DFT results

- Cs₃Au₃As₂ (R3̄m): HSE06 calculated smallest valence-to-conduction band separation at the same k-point 1.96 eV
- Ca2Nb2O7 (Fd-3m): r2SCAN average volume per atom 12.9 Å3/atom; vs experiment: volume 12.56 Å³/atom (diffraction)
- Cs₂BiReO₆ (Cm): r2SCAN net magnetic moment μ 0.00 μB per atom
- LiBaTeF (P4/nmm): r2SCAN average volume per atom 24.8 Å3/atom
- TiGeO₄ (Pmn2₁): r2SCAN ion-clamped dielectric constant 5.38, wavenumber of the lowest optical phonon at the Γ point 107 cm-1, maximum zone-center phonon frequency with LO-TO splitting 838 cm-1, average frequency ω_avg of the polar lattice vibrations 147 cm-1
- Cs4HgTeF4 (P3m1): rev-vdW-DF2 theoretical density 5.33 g/cm3, formation energy ΔEcp relative to the most competing phases 31 meV atom⁻¹, density of states at the Fermi level 0.00 per eV per atom
- SrPt₃Tl₂ (P6/mmm): r2SCAN net magnetic moment μ 0.00 μB per atom
- SrNbO₂N (P4mm): r2SCAN ΔHf -2.53 eV/atom